With GFN1-xTB (tight binding), we obtain for monoclinic Ga$_2$O$_3$ a volume per atom of 11.2 Å³ per atom. In experiments on it, the volume is 10.44 Å³/atom (273 K, diffraction).